{"compound": "trigonal K₂PdF₆", "space_group": "No. 164", "method": "BLYP", "calculated direct band gap [eV]": 1.945}
{"compound": "triclinic MgCd₃Hg₂Se₂Te₄", "space_group": "No. 1", "method": "PET-OMat-S (machine-learned potential)", "ΔEf [eV atom⁻¹]": -0.48}
{"compound": "hexagonal Ti₃Cu₃SiGe₂", "space_group": "No. 189", "method": "PBEsol", "calculated band gap Eg [eV]": 0.00}
{"compound": "FrInSe2", "space_group": "R-3m", "method": "HISS", "remark": "without LO-TO splitting", "highest-frequency Γ mode without LO–TO splitting [1/cm]": 185}
{"compound": "monoclinic Bi₂Se₃", "space_group": "No. 11", "system": "-3% biaxial strain in the (100) plane", "method": "r2SCAN+SOC", "mean atomic volume [Å³ per atom]": 31.2, "expt.": "unstrained Bi2Se3 (R-3m): volume 28.38 Å³/atom (diffraction)"}
{"compound": "Ba3CaSe4", "space_group": "P4/mmm", "system": "-4.5% uniaxial strain along [110], other dimensions held", "method": "r2SCAN", "calculated band gap Eg [eV]": 2.09}
{"compound": "BaSr3I4Br4", "space_group": "Pm", "method": "r2SCAN", "calculated band gap Eg [eV]": 4.05}
{"compound": "tetragonal ordered MgSe₀.₅Te₀.₅", "space_group": "No. 123", "method": "PBEsol", "remark": "doubtful", "average high-frequency dielectric constant": 7.786, "orientationally averaged refractive index in the long-wavelength limit": 2.790}